Computed values

At the r2SCAN+rVV10 level, Mo2ZnS7 (P-421m, #113) shows a volume of 27.9 Å³/atom.

According to DFT-r2SCAN, Os2TiSi2 (I4/mmm, #139) (remark: the magnetic order is undecided) has a largest atomic moment of 0.59 μB, a magnetisation of 0.11 T, a size of the spin polarisation at Fermi level of 16 % and a lead of parallel spins over the best other order of 1.9 meV per magnetic atom.

At the DFT-r2SCAN level, Mo5P4S (Amm2, #38) shows a magnetic moment of 0.00 μB/atom.

At the DFT-r2SCAN level, rhombohedral lanthanum gallate shows a magnetic moment of 0.00 μB/atom.

At the r2SCAN level, GaAs, doped with 10^19.3 cm⁻³ Zn, grown at 500 °C with anion share 0.2 and 10^−1 bar of hydrogen, annealed at 400 °C shows a log10 of the holes per cm³ of 19.30 and a supersaturation of -0.105 eV.

According to r2SCAN+D4, ThCO (C2/m) has a formation energy of -2.21 eV/atom.

According to DFT-r2SCAN, HfBH (Cmcm, #63) has an elongation of the equilibrium shape of 1.03, a flatness of the equilibrium shape of 1.39, a share of the equilibrium shape on its main form of face of 21 %, a mean surface energy of the equilibrium shape of 2.32 J/m², a formation energy of a 5 nm particle of -0.608 eV per atom and a sphericity of the equilibrium shape of 0.93.

At the DFT-r2SCAN level, Y3InO6 (Ia-3) shows a calculated least direct gap of 3.06 eV. In the lab, Y1.5In0.5O3 (alloy, Ia-3) shows a band gap of 4.7 eV (film, UV-vis transmission).

According to r2SCAN+rVV10, thallium(III) chloride (Cmcm, #63) has a density of 5.06 g/cm³, an energy above competing phases of 78 meV/atom and a cohesive energy of 2.43 eV/atom. Measurements on TlCl3 (C2/m) find a density of 4.7 g/cm³ (298 K) and a cohesive energy of 2.27 eV per atom (298 K).

According to HSE (33% exact exchange) defect and phase energies with PBEsol corrections in mass action, GaAs, doped with 10^15.5 cm⁻³ C, grown at 550 °C with anion share 0.42 (remark: in holes, at the solubility limit) has a log10 of the doping limit per cm³ of 10.43.

According to r2SCAN+D4, niobium dioxide bromide (P21/m, #11) has a density of 4.84 g/cm³ and an energy above competing phases of -9 meV/atom.

According to DFT-r2SCAN, strontium fluoroiodide (Pnma, #62) has a volume of 28.2 Å³/atom.

At the DFT-r2SCAN level, hexagonal yttrium orthoaluminate shows a volume of 11.8 Å³/atom. Experimentally, it has a volume of 12.34 Å³/atom (diffraction).

At the r2SCAN+rVV10 level, the BeMg2Cl6 (11-21) surface (P-31m, #162) shows a surface energy of 0.18 J/m2.

At the DFT-r2SCAN level, Pd3Li4H3 (P4/mmm, #123) shows a density of 5.56 g/cm³, an energy above competing phases of 9 meV/atom, a cohesive energy of 2.99 eV/atom and a states at Fermi level of 0.14 per eV per atom.

According to r2SCAN+rVV10, TcCuO4 (Cmcm, #63) has a formation energy of -1.30 eV/atom.

According to DFT-r2SCAN, PtCaLiSb (F-43m, #216) has a volume of 19.1 Å³/atom.

At the DFT-PBEsol level, tetragonal double perovskite barium yttrium tantalate shows a formation energy of -3.27 eV/atom.

At the rev-vdW-DF2 level, HgCa2Br6 (C2/m, #12) shows a volume of 31.4 Å³/atom.

At the r2SCAN+rVV10 level, Ca4AsCl5 (C2/m, #12) shows a magnetic moment of 0.00 μB/atom.

At the DFT-PBE level, BeIr (Pm-3m, #221) shows a density of 15.23 g/cm³, an energy above competing phases of -254 meV/atom, a cohesive energy of 6.09 eV/atom and a states at Fermi level of 0.60 per eV per atom.

At the r2SCAN level, Na-doped SnS (10^18.6 cm⁻³) grown at 400 °C with an anion share of 1 (remark: an upper limit) shows a log10 of the compensating charge per cm³ of 12.

At the DFT-r2SCAN level, cristobalite-type boron phosphate shows a magnetic moment of 0.00 μB/atom.

At the DFT-PBE level, the (001) surface of NaCuSe (P4/nmm) shows an ionization potential of 2.51 eV.